First-principles data

| Crystal | Symmetry | Case | Method | Remark | Result | experimental value |
|---|---|---|---|---|---|---|
| HfVSiGeTe8 | - | 2D sheet | GGA-PBEsol | doubtful | ionization potential 4.4 eV | - |
| MnFe2CoNi8 | P4mm | - | PET-OMat-S (machine-learned potential) | - | shear modulus (Hill average) 93.23 GPa; Young's modulus (Hill average) 236.8 GPa; elastic constant C11 238.8 GPa; elastic constant C12 140.4 GPa; elastic constant C13 133.1 GPa; elastic constant C33 252.0 GPa | - |
| TaMoS4 | P-3m1 | +1.6% biaxial strain in the (10-10) plane, other dimensions held | LDA | - | calculated band gap 0.0 eV | - |
| ZrTaC2 | P4/mmm | - | GGA-PBE | - | bulk modulus 272 GPa | - |
| lead(II) sulfide | Pnma | on the lattice of SnS | HSEsol | - | calculated band gap 0.2 eV | unstrained PbS (Fm-3m): band gap = 0.41 eV (bulk) |
| Ca2AuGaO4 | P4/mmm | - | GGA-PBE | - | formation energy -1.7 eV/atom | - |
| demicheleite-(Cl) (bismuth sulfochloride) | - | - | r2SCAN+D4 | - | calculated smallest direct gap 2.187 eV | band gap = 1.89 eV (experimental value quoted from Springer Materials) |
| InGaP2 | Pmn21 | +3% shear strain between [001] and [100] | HSE06@PBE | - | calculated smallest direct gap 1.705 eV | unstrained Ga0.5In0.5P (alloy, F-43m): band gap = 1.9 eV (298 K, direct, disordered, lattice-matched to GaAs, spectroscopic ellipsometry) |
| Ga5AlP2As4 | R3 | - | PBEsol+D3 | doubtful: it includes the strain energy of another functional's geometry | formation energy -0.4 eV/atom | - |
| Ge5Si3 | Cm | -1% uniaxial strain along [010] | mBJ | - | calculated smallest direct gap 0.682 eV | - |
| Sn7ZnO8 | Cm | -1% uniaxial strain along [100] | LDA | - | electron effective mass 0.45 m_e | - |
| LiBiI4 | Imma | +0.5% biaxial strain in the (001) plane | GGA-PBE | doubtful | hole mass (harmonic mean over directions) 1.648 m_e | - |